{"formula": "HfO4Pb", "sg": "Cmmm, No. 65", "xc": "DFT-HSE06", "computed band gap [eV]": 2.63}
{"formula": "CsLiIn4Bi2", "sg": "P3m1", "xc": "HSEsol", "computed band gap [eV]": 0.00}
{"formula": "BiGaTe2", "sg": "R-3m, No. 166", "xc": "DFT-HSE06", "computed band gap [eV]": 0.37}
{"formula": "BiPSSr4", "sg": "I4mm, No. 107", "case": "at 3 gigapascals", "xc": "HSEsol", "computed band gap [eV]": 1.17}
{"formula": "AlRu5W2", "sg": "Amm2, No. 38", "xc": "r2SCAN+rVV10", "computed band gap [eV]": 0.00}
{"formula": "SSc4Zr", "sg": "C2/c, No. 15", "case": "at 2 gigapascals", "xc": "DFT-HSE06", "computed band gap [eV]": 0.00}
{"formula": "C5H6N2O5", "sg": "P-1, No. 2", "case": "(001) plane strained biaxially by +2.4%", "xc": "DFT (LDA)", "computed band gap [eV]": 2.55}
{"formula": "BaBi2Ca2OSr", "sg": "I4mm, No. 107", "case": "in the BaSrCa2Sb2O lattice", "xc": "DFT-HSE06", "computed band gap [eV]": 1.13}
{"formula": "Ag2Bi4Mg2Sr3", "sg": "P-3m1, No. 164", "case": "(0001) plane strained biaxially by -2.4%", "xc": "DFT-HSE06", "computed band gap [eV]": 0.21}
{"formula": "Eu4PdCuZn2", "sg": "P-6m2", "xc": "r2SCAN+D3(BJ)", "computed band gap [eV]": 0.00}
{"formula": "BrTe", "sg": "P-1, No. 2", "xc": "HSE06@PBE", "computed band gap [eV]": 1.40}
{"formula": "AuCl6CuK2", "sg": "I4/mmm, No. 139", "case": "(001) plane strained biaxially by +1.5%", "xc": "DFT-r2SCAN", "computed band gap [eV]": 0.28}
{"formula": "CaCu4MgSb4Sr2", "sg": "C2/m, No. 12", "case": "(001)-plane biaxial strain: +1%, cell clamped out of plane", "xc": "DFT-HSE06", "computed band gap [eV]": 0.00}
{"formula": "trizinc divanadate", "sg": "R-3m, No. 166", "case": "(0001) plane strained biaxially by -2%", "lab value": "unstrained Zn3V2O8 (Cmce): band gap = 2.96 eV (powder, UV-vis absorption edge with integrating sphere)", "xc": "PBEsol+DMFT", "computed band gap [eV]": 3.08}
{"formula": "Ag2Ga2ScSr", "sg": "P-3m1, No. 164", "case": "ε_[0001] = +0.75%, uniaxial", "xc": "DFT-HSE06", "computed band gap [eV]": 0.00}
{"formula": "Ta2Nb2C5", "sg": "Cm", "case": "+2.4% biaxial strain in the (001) plane, other dimensions held", "xc": "DFT-PBEsol", "computed band gap [eV]": 0.00}